Calculated properties

When In2AlGaN2Sb2 [Pm, No. 6] is calculated with PET-OMat-S (machine-learned potential), the average volume per atom is 22.7 Å³/atom.

We ran optB88-vdW on C11b Cr2Al and found that its average volume per atom is 12.5 Å³/atom.

When Sn4STe3 [R-3m] (+2% uniaxial strain along [11-20]) is calculated with LDA, the average volume per atom is 28.6 Å³/atom.

We ran PET-MAD-S 1.6 (machine-learned potential) on Zr3Ge [Pm-3m, No. 221] and found that its average volume per atom is 20.3 Å³/atom.

We ran HSE12s on SrMgBeN2 [I4mm, No. 107] and found that its average volume per atom is 14.4 Å³/atom.

We ran r2SCAN on ScInAl2N4 [P-4m2, No. 115] ((100) biaxial strain, ε = +1.2%) and found that its average volume per atom is 12.8 Å³/atom.

We ran r2SCAN+SOC on Ir2Ni [Immm, No. 71] and found that its average volume per atom is 13.1 Å³/atom.

When BaCaAuP [F-43m] is calculated with TM, the average volume per atom is 26.1 Å³/atom.

We ran PBEsol on ordered Zr0.5Ti0.5Si [Pmn2_1, No. 31] and found that its average volume per atom is 15.9 Å³/atom.

In the lab, V2O5 (Pmmn) at ambient pressure shows a volume of 12.80 Å³/atom (292 K, diffraction). When V2O5 (vanadium pentoxide) [P-1, No. 2] (at 6 gigapascals) is calculated with LDA, the average volume per atom is 11.1 Å³/atom.

When CsLiCdO2 [P3m1] is calculated with MACE-MPA-0 (machine-learned potential), the average volume per atom is 17.5 Å³/atom.

We ran r2SCAN on TaWVC3 [R3] and found that its average volume per atom is 10.4 Å³/atom.

When BaTiWO6 [P312, No. 149] is calculated with CHGNet 0.3.0+D3(BJ) (machine-learned potential), the average volume per atom is 15.0 Å³/atom.

We ran SevenNet-l3i5 (machine-learned potential) on Pb3W2N6 [I4/mmm, No. 139] and found that its average volume per atom is 15.8 Å³/atom.

When Mn2CoGa [F-43m] (+0.8% biaxial strain in the (111) plane) is calculated with PBEsol (remark: doubtful), the average volume per atom is 11.5 Å³/atom.

When Pd6Ge2S [P-62m, No. 189] is calculated with PBEsol, the average volume per atom is 14.5 Å³/atom.

When CoAsO4 [C2/m, No. 12] is calculated with HSE06+D3(BJ), the average volume per atom is 10.1 Å³/atom.

We ran PET-OMAD-S (machine-learned potential) on Ti3Mn [Immm, No. 71] (at 3 gigapascals) and found that its average volume per atom is 14.3 Å³/atom.

We ran PBEsol on SrCa2In2As4 [C2/m, No. 12] and found that its average volume per atom is 28.3 Å³/atom.

When SrAuF5 [P-1, No. 2] is calculated with HSE06, the average volume per atom is 18.8 Å³/atom.

As measured, TiCu (P4/nmm) has a volume of 14.22 Å³/atom (diffraction). We ran r2SCAN on B11 TiCu and found that its average volume per atom is 14.1 Å³/atom.

When Pb3SeTe2 [P-3m1, No. 164] is calculated with CHGNet 0.3.0 (machine-learned potential), the average volume per atom is 33.7 Å³/atom.

Measurements on unstrained NbSe2 (P63/mmc) find a volume of 21.44 Å³/atom (diffraction). We ran HSE06+D3(BJ) on 2H-NbSe2 [P63/mmc] (+4.5% biaxial strain in the (0001) plane) and found that its average volume per atom is 22.0 Å³/atom.

Measurements on Ag3AuSe2 (I4132) find a volume of 20.62 Å³/atom (diffraction). When Ag3AuSe2 [R-3m, No. 166] is calculated with MS1, the average volume per atom is 29.1 Å³/atom.